Simulation summary

optB88-vdW gives ReRu₃ [P6₃/mmc, no. 194] an electronic density of states near the Fermi level (within about 0.2 eV) of 0.671 states/eV per atom.

GGA-PBEsol predicts that CoNi₃Si₄Zr₂ [C222, no. 21] has a formation enthalpy of -0.89 eV/atom.

LDA predicts that C₂Ge₅Si₃ [Cm, no. 8] (remark: doubtful) has an electronic density of states near the Fermi level (within about 0.2 eV) of 0.065 states/eV per atom.

GGA-PBEsol gives neutral interstitial P in Al₂Ga₄N₃P₃ [P3m1, no. 156] (36 atoms/cell) a maximum displacement of a host atom from its unrelaxed position of 1.072 Å.

r²SCAN gives neutral interstitial Cd in cadmium diarsenide [I4₁22, no. 98] (24 atoms/cell) a maximum displacement of a host atom from its unrelaxed position of 0.314 Å.

EAM (force field) gives CoPt2Ni [Pmmm] a bulk modulus K of 224 GPa.

GGA-PBE gives C₄HfMoZr₂ [Cm, no. 8] an electronic density of states near the Fermi level (within about 0.2 eV) of 0.360 states/eV per atom.

When ZnIn2S4 (P63mc) is measured, the volume is 22.63 Å³/atom (diffraction). PBE+D3(BJ) predicts that hexagonal indium zinc sulfide [P6₃mc, no. 186] has a cell volume per atom of 22.7 Å³/atom.

GGA-PBEsol gives Sb replacing Se in copper tantalum selenide [P4̄3m, no. 215] (1 out of 16) a substitutional energy of 2.07 eV.

WC gives rock-salt hafnium monocarbide(110) [Fm3̄m, no. 225] (8.2 Å thick) an electronic density of states near the Fermi level (within about 0.2 eV) of 0.432 states/eV per atom.

GGA-PBEsol gives Se substituting for Br in Cs2IBr [P4/mmm] (1 in 8) a unit-cell parameter a of 5.270 Å, a c lattice constant of 7.455 Å, a mean distance between the dopant and its 6 nearest neighbours of 3.757 Å and a relative change in volume per atom of 0.142 %.

SevenNet-0 (machine-learned potential) predicts that Co₃Fe(001) [P2/m, no. 10] (8.1 Å thick) has a surface energy σ of 1.95 J/m².

PET-MAD-S 1.6 (machine-learned potential) predicts that YRu2Si2 [I4/mmm] has a cell volume per atom of 16.4 Å³/atom.

PBE+D3(BJ) gives Cd substituting for In in InTe [P63/mmc] (under -1.2% of biaxial strain in the (0001) plane, 1 in 16) a unit-cell parameter a of 4.258 Å, a c lattice constant of 17.55 Å, a mean distance between the dopant and its 4 nearest neighbours of 2.801 Å and a relative change in volume per atom of -1.377 %.

GGA-PBE predicts that CuIr [P4/mmm, no. 123] has a cell volume per atom of 13.5 Å³/atom.

GGA-PBEsol predicts that a neutral Cd-on-Te antisite (next to 1 Cd and 3 Hg) in CdHgTe₂ [P3m1, no. 156] (36 atoms/cell) has an average nearest-neighbor outward relaxation at the defect site of 0.033 Å and a maximum displacement of a host atom from its unrelaxed position of 0.310 Å.

GGA-PBEsol predicts that NaHg2 [P6/mmm] (remark: doubtful) has an electronic density of states near the Fermi level (within about 0.2 eV) of 0.380 states/eV per atom and a mean carrier speed at the Fermi energy of 8.469 10⁵ m/s.

PBE0 predicts that P substituting for Sn in SnSi3C4 [P-43m] (1 in 4) (remark: doubtful) has a total magnetization of the cell of 0.250 Bohr magnetons and a largest single-site spin moment (m_max) of 0.006 Bohr magnetons.

r²SCAN predicts that the (0001) surface of K3P [P63/mmc] (19.4 Å film) (remark: doubtful: it includes the strain energy of another functional's geometry) has a surface energy σ of 0.19 J/m².

LDA predicts that a two-dimensional structure of Cl₆FeSc [R3, no. 146] (2-layer-thick film) has a net spin moment of 0.62 μB/atom.

PET-OMat-S (machine-learned potential) predicts that a neutral As vacancy (next to 1 Al and 3 Ga) in CuPt-ordered GaAlAs2 [R3m] (28-atom cell, from the pure elements) has a defect formation energy of 3.18 eV.

HSE predicts that Ge₇Si₅ [P3m1, no. 156] has a calculated widest DOS gap near the Fermi level EF of 0.875 eV and a calculated energy gap between occupied and unoccupied states of 0.875 eV.

PET-OMat-S (machine-learned potential) predicts that AlAs₂GaIn₂P₂ [Pmm2, no. 25] has a GH of 33.88 GPa, a Young's modulus (Voigt–Reuss–Hill average) of 85.77 GPa, an E_mix (ref. In₂GaAlAs₄ and In₂GaAlP₄, both Pmm2) of 7.586 meV/atom, a Poisson's ratio (Voigt–Reuss–Hill average) of 0.266, an empirical-model Hv of 5.115 GPa and an aggregate compressional wave velocity VP of 4.870 km/s.

In experiments on GaP (cubic, F-43m), the electron affinity is 4 eV. GGA-PBE gives the (11-20) surface of wurtzite GaP [P63mc] (7.8 Å film) an electron affinity χ of 3.81 eV.